Formula	Space group	System	Functional	Remark	Result	experiment
Zn3Ga2Se6	R3	As_Se defect (site 1 of 4), site fraction 1/18	r2SCAN	-	substitution energy 1.92 eV	-
InAlTe3	R3m	Sn_Al defect, site fraction 1/7	HSE06	doubtful: it includes the strain energy of another functional's geometry	substitution energy -0.12 eV	-
spinel GeCu2O4	I41/amd	-	r2SCAN0	-	calculated widest gap near the Fermi level 4.855 eV; calculated gap between filled and empty levels 4.855 eV; largest spin moment on one atom 0.803 μB	ordered moment 0.89 μB (for Cu, 2 K, neutron powder diffraction)
Zn3CdSSe2Te	Pm	-	PBEsol	-	mean distance from Cd to its 4 nearest neighbours 2.602 Å; mean distance from Zn to its 4 nearest neighbours 2.480 Å	-